orthorhombic RuPtCuAl3 [Amm2, #38] | HISS+SOC | theoretical band gap: 0.00 eV
trigonal BaAl2ZrO6 [P-3m1, #164], fixed PbAl2ZrO6 cell | B1WC | theoretical band gap: 3.40 eV
tetragonal NaMg2AlSe4 [I-42m, #121] | PBEsol+D3(BJ) | theoretical band gap: 2.46 eV
monoclinic VNbAs2P2 [Cm, #8] | LDA | theoretical band gap: 0.00 eV
orthorhombic K2Li2TiSe4 [C222, #21] | MS-PBEl | theoretical band gap: 2.19 eV
monoclinic Ti2Mg [C2/m, #12] | HSE06 | theoretical band gap: 0.00 eV
Ni2PtPd [P4/mmm] | r²SCAN | theoretical band gap: 0.00 eV
MnBeZn2O4 [I-42m], on the lattice of MgBeZn2O4 | PBE0 | theoretical band gap: 2.93 eV
rhombohedral Au3In4 [R-3m, #166] | HSE06 | theoretical band gap: 0.00 eV
hexagonal LaZnCd [P6_3/mmc, #194] | r²SCAN | theoretical band gap: 0.00 eV
rhombohedral PdGaO2 [R-3m, #166] | HSE06 | theoretical band gap: 0.00 eV
MnP-type platinum monogermanide, (100) in-plane biaxial strain of -1.5% | HSE12s+SOC | theoretical band gap: 0.00 eV [experimental value: unstrained PtGe (Pnma): band gap 0 eV (a metal, no gap)]